First-principles data

Q: What does PET-OMat-S+D3(BJ) (machine-learned potential) give for HgN3 (space group P21/c)?
A: The volume is 17.0 Å³/atom.

Q: What does PET-OMat-S (machine-learned potential) give for 3R-LaCuO$_{2}$ (+0.8% biaxial strain in the (10-10) plane)?
A: The volume is 18.4 Å³/atom.
In experiments on unstrained LaCuO2 (R-3m), the volume is 18.10 Å³/atom (diffraction).

Q: What does r²SCAN give for IrCo$_{3}$Ni$_{4}$Ge$_{4}$ (space group P3m1, trigonal)?
A: The density is 10.27 g/cm³, the mean distance to the nearest neighbour is 2.405 Å, the lattice constant a is 4.044 Å, the lattice constant c is 10.21 Å and the mean distance from the Ir site to its 11 nearest neighbours is 2.608 Å.

Task: estimate the r²SCAN result for SrCa$_{3}$Co$_{2}$Ag$_{2}$N$_{2}$ (space group Fmmm, orthorhombic).
Answer: density 5.055 g/cm³, mean distance to the nearest neighbour 2.356 Å, lattice constant a 7.031 Å, lattice constant b 10.23 Å, lattice constant c 10.40 Å and mean distance from the Co site to its 2 nearest neighbours 1.759 Å

Q: What does MACE-MPA-0+D3(BJ) (machine-learned potential) give for Cs2SeCl2Br4 (space group I4/mmm)?
A: The volume is 33.7 Å³/atom.

Q: What does BEEF-vdW give for Ca$_{3}$SbBrCl$_{2}$ (space group P4/mmm, tetragonal)?
A: The elastic constant C13 is 11.01 GPa, the elastic constant C33 is 74.20 GPa, the elastic constant C44 is 15.76 GPa, the Poisson's ratio (Hill average) is 0.229, the longitudinal speed of sound in a polycrystal is 4.475 km/s and the transverse speed of sound in a polycrystal is 2.652 km/s.

Q: What does rev-vdW-DF2 give for GeSi$_{4}$C$_{5}$ (space group Cm, monoclinic)?
A: The calculated smallest direct gap is 2.091 eV.

Q: What does r²SCAN give for Y$_{2}$Ir$_{6}$B (space group Fm$\bar{3}$m, cubic) (-2% biaxial strain in the (001) plane)?
A: The volume is 15.0 Å³/atom.

Q: What does PBEsol give for Cs$_{3}$K$_{2}$AuBi$_{2}$ (space group R$\bar{3}$m, rhombohedral) (+3.6% shear strain between [0001] and [11-20])?
A: The mean electron effective mass is 0.15 m_e.

Task: estimate the HSE06 result for Ti$_{4}$MoWNi$_{2}$ (space group P4/mmm, tetragonal).
Answer: calculated band gap 0.00 eV

Q: What does TASK give for KSrSb (space group P4/nmm)?
A: The calculated smallest direct gap is 2.904 eV.

Task: estimate the rev-vdW-DF2 result for Mn$_{2}$Cl$_{2}$BrI (space group R3m, rhombohedral) (+1% uniaxial strain along [0001]).
Answer: net magnetic moment 1.67 μB/atom